DFT results

[MACE-MPA-0 (machine-learned potential)] chalcopyrite ZnGeP2 [I-42d], (110) surface, 7.7 Å film: surface energy = 0.64 J/m²
[vdW-DF-cx] TiMo2NbS8 [P3m1], Fe substituting for Mo (FeMo) (site 2 of 2), 1 out of 6: density of states within about 0.4 eV of the Fermi level = 0.423 states/eV per atom, spin polarisation near the Fermi level = 15.14 %, net spin moment of the cell = 1.626 μB, largest spin moment on one atom = 1.162 μB
[PET-MAD-S 1.6 (machine-learned potential)] Ge3Si7 [Cm]: shear modulus (Hill average) = 51.45 GPa, Young's modulus (Hill average) = 127.7 GPa, Poisson's ratio (Hill average) = 0.240, Vickers hardness (empirical estimate) = 7.769 GPa
[PBE] MoSiC2 [P3m1]: density of states within about 0.4 eV of the Fermi level = 0.409 states/eV per atom
[r2SCAN+rVV10] WIr3O8 [Cmmm], As substituting for O (AsO) (site 1 of 3), 1 out of 16: density of states within about 0.4 eV of the Fermi level = 0.387 states/eV per atom
[r²SCAN] Ta2WMoP4 [Amm2], As substituting for P (next to 1 Mo, 4 Ta and 1 W), 1 in 12: substitution energy = 0.95 eV
[PBEsol] TaNb5N10 [Cm]: energy of mixing from Ta3N5 and Nb3N5 in the Cmcm structure = 1.083 meV/atom, hole mass (harmonic mean over directions) = 0.545 m_e
[PBE] Hf4N3(100) surface [I4/mmm], film thickness 9.1 Å: work function = 2.93 eV
[PBEsol] Al3GaP4 [P-43m], neutral P interstitial, 32-atom cell, from the pure elements: defect formation energy = 3.17 eV
[HSE06] 1T-CrTe2 [P-3m1], sheet, 2 layers: largest spin moment on one atom = 3.212 μB
[PBEsol] LiVF4(110) surface [I41/a], film thickness 5.1 Å (remark: doubtful: differences from other cells or methods may come from unequal k-meshes, smearings or other settings): largest spin moment on one atom = 1.587 μB
[PET-OMat-S+D3(BJ) (machine-learned potential)] Cd6S3TeSe2 [P31m]: volume = 27.8 Å³ per atom
[PBEsol] CsK3Tl4O4 [P1]: mean electronic relative permittivity = 5.160, long-wavelength refractive index (mean over directions) = 2.272
[r²SCAN] InAl2N3 [P3m1], neutral interstitial F (F_i), simulation box of 36 atoms: largest shift of a host atom = 0.139 Å
[r²SCAN] corundum-type In2O3 [R-3c], (0001) surface, 9.8 Å film: calculated band gap = 1.92 eV [measured: bulk In2O3 (corundum type, R-3c): band gap = 3.0 eV (approximate)]
[MACE-MPA-0 (machine-learned potential)] FeCoPt2 [Pmmm], (110) surface, 6.5 Å film: surface energy = 1.74 J/m²
[r²SCAN] Mo4S5TeSe2 [Pm]: hole mass (harmonic mean over directions) = 0.846 m_e
[LDA] WMoAl10 [P312], neutral Al vacancy (VAl) (site 3 of 5), simulation box of 36 atoms: density of states within about 0.4 eV of the Fermi level = 0.287 states/eV per atom
[HSEsol] B2AsSb [P3m1]: calculated smallest direct gap = 1.722 eV
[PBEsol] Ti4NbN5 [R-3m]: lattice constant a = 2.989 Å, lattice constant c = 36.98 Å
[rev-vdW-DF2] ZnSiTe3 [R3m], ultrathin sheet, layer count 1 (remark: doubtful): work function = 5.01 eV
[PBEsol] Ge2SSe [P21/m], sheet, 4 layers: calculated band gap = 1.11 eV [measured: bulk Ge2SSe (alloy, Pnma): band gap = 1.38 eV (polarised absorption and photoreflectance)]
[PET-OMAD-S (machine-learned potential)] Si2GeSn [Cm]: energy of formation = 0.08 eV per atom
[PBE] ScAlN2(100) surface [C2/m], film thickness 19.7 Å: calculated band gap = 1.04 eV